DFT results

HSE06 run on Cd4ZnS4Se (space group Imm2), (010) surface, 8.1 Å film finished: calculated band gap = 2.47 eV
HISS run on Ba5Ag (space group P4/mmm) finished: calculated band gap = 0.00 eV
HISS run on Mg2RaS3(010) (space group No. 71), film 7.8 angstroms in thickness finished: calculated band gap = 3.23 eV
HSE06 run on ordered Sc2Te1.5Se1.5 (space group No. 5) finished: calculated band gap = 1.36 eV
PBEsol run on Sn3Ge2Si (space group I-4m2), (100) surface, 4.3 Å film, hydrogen-capped finished: calculated band gap = 1.53 eV
PBEsol run on Ni3PtCo4 (space group No. 160) finished: calculated band gap = 0.00 eV
LDA run on ScCd2LiTe4 (space group No. 42) finished: calculated band gap = 1.56 eV
r2SCAN run on YNb2B6, (10-10) film, about 14 Å thick ({11-20} on the underlying hexagonal axes), with Cr for the outermost Nb finished: calculated band gap = 0.00 eV
r2SCAN run on SrCuO2 (space group Cmcm) finished: calculated band gap = 0.00 eV; vs measured: optical gap 1.42 eV (roughly, for light polarised along the Cu–O chains, at 300 K, by optical absorption and photoreflectance, on a single crystal)
optB86b-vdW run on ZnCaSi(11-20) (space group No. 194), film 10.4 angstroms in thickness finished: calculated band gap = 0.23 eV
HSE06 run on BiPb2ScO6(010) (space group No. 14), film 8.8 angstroms in thickness finished: calculated band gap = 2.36 eV
HSE06 run on NiCoCa2O2 (space group No. 121) finished: calculated band gap = 0.00 eV
LDA run on InRh2U2(100) (space group No. 127), film 11.3 angstroms in thickness finished: calculated band gap = 0.00 eV; vs measured: bulk InRh2U2 (P4/mbm): band gap 0 eV (a metal, no gap)
PBEsol run on CuAgTeO(100) (space group No. 129), film 3.8 angstroms in thickness finished: calculated band gap = 0.00 eV
PBE0 run on Cs2P3 (space group Fmmm) finished: calculated band gap = 2.15 eV
revTPSS run on Ge3Si2C3 (space group No. 42) finished: calculated band gap = 0.17 eV